Calculated properties

6H-BaFeO3 in P63/mmc, Ru substituting for Fe (site 2 of 2), 1 in 6 by optB88-vdW → DOS near EF (about ±0.4 eV) 0.408 states/eV per atom, degree of spin polarisation around EF -24.11 %, net spin magnetic moment per cell 17.07 μB, largest local magnetic moment (spin contribution) 3.539 μB
Sn2Hf3S5Se5 in No. 156, gallium on the tin site (GaSn) (site 2 of 2), on 1 of 6 sublattice sites by r2SCAN+rVV10 (remark: doubtful: the moment doesn't fit the electron count, so bands are partly filled on this k-mesh) → net spin magnetic moment per cell 0.750 μB, largest local magnetic moment (spin contribution) 0.198 μB
CaMg2P2O8 in P-3 by AM05 (remark: doubtful) → hole eff. mass (directional harmonic avg.) 4.066 m_e
BiAuSr in No. 186, neutral missing gold atom (VAu), 24-atom cell, chemical potentials of the pure elements by r2SCAN-L (remark: doubtful: it includes the strain energy of another functional's geometry) → defect formation energy 0.34 eV
iron disilicide in No. 123 by MACE-MPA-0 (machine-learned potential) → cell volume per atom 12.6 Å3/atom [expt.: volume 12.47 Å³/atom (diffraction)]
Ga8Si3GeO4 in No. 5 by DFT (r2SCAN) → enthalpy of formation -0.60 eV/atom
Mo3Ta in No. 129, (101) facet, slab thickness = 9.2 Å by r2SCAN+SOC → WF 3.81 eV
PtLa2Se in No. 166 by PET-OMAD-S (machine-learned potential) → C44 12.44 GPa, Poisson's ratio (Voigt–Reuss–Hill average) 0.415, isotropic aggregate VP 3.279 km s⁻¹, polycrystalline transverse sound velocity 1.249 km s⁻¹, Debye temperature from elastic constants 139.7 K
Cu3Ir in No. 166, (11-20) facet, slab thickness = 7.8 Å by DFT (r2SCAN) → average nearest-neighbor distance 2.461 Å, slab thickness between the outermost nuclei 6.451 Å, shortest interatomic distance 2.391 Å
Ga3AlSb4 in Pm, Ni substituting for Al, 1 in 4 by DFT (r2SCAN) (remark: doubtful: the moment doesn't fit the electron count, so bands are partly filled on this k-mesh) → net spin magnetic moment per cell 1.37 μB, largest local magnetic moment (spin contribution) 0.870 μB
Al2B4SbPAs4 in No. 8 by DFT (r2SCAN) → bulk elastic modulus 105 GPa
Nb2Mo2O11 in R-3m, sheet, 2 layers by MS2 → ionisation energy 8.89 eV
Sn3Pt2RhLa3 in No. 189 by DFT (r2SCAN) → DOS near EF (about ±0.2 eV) 0.328 states/eV per atom
Y5Ag in P4/mmm, (110) surface, 7.5 Å film by hybrid DFT (HSE06) → DOS near EF (about ±0.2 eV) 1.347 states/eV per atom
Mg2HgZnS4 in I-42m by PET-OMat-S+D3(BJ) (machine-learned potential) → cell volume per atom 22.3 Å3/atom
YbOs2Si2 in I4/mmm, Ga substituting for Si, 1 in 10 by r2SCAN+rVV10 → DOS near EF (about ±0.4 eV) 0.449 states/eV per atom
yttrium tantalate in No. 109, (110) facet, slab thickness = 12.2 Å by DFT (PBEsol) → theoretical minimum vertical band gap 3.575 eV [expt.: bulk YTaO4 (C2/c): band gap 5.0 eV (transmittance)]
SnSi6C in No. 8, (010) facet, slab thickness = 9.1 Å by DFT (PBEsol) → surface energy σ 1.02 J/m²
Zr2CoGe in P21/m, (110) surface, 9.0 Å film by hybrid DFT (HSE06) → theoretical band gap 0.00 eV
Sn3Pd12Nb in No. 123, antimony on the tin site (SbSn) (site 2 of 2), on 1 of 6 sublattice sites by DFT (PBEsol) → ΔE_sub 0.70 eV
Hg4SSe3 in No. 25, neutral missing mercury atom (VHg) (next to 1 S and 3 Se), 32-atom cell, chemical potentials of the pure elements by MS0 (remark: doubtful: it includes the strain energy of another functional's geometry) → defect formation energy 1.96 eV
TiMo3S4Se4 in P3m1, Br substituting for S (site 1 of 4), 1 in 16 by DFT (LDA) (remark: doubtful: it includes the strain energy of another functional's geometry) → ΔE_sub 1.19 eV
Ge4S2SeTe in No. 11, (010) facet, slab thickness = 3.9 Å by DFT (PBEsol) → electron affinity χ 4.01 eV
SnPd2Sc in No. 194 by PET-MAD-S 1.6 (machine-learned potential) → enthalpy of formation -0.84 eV/atom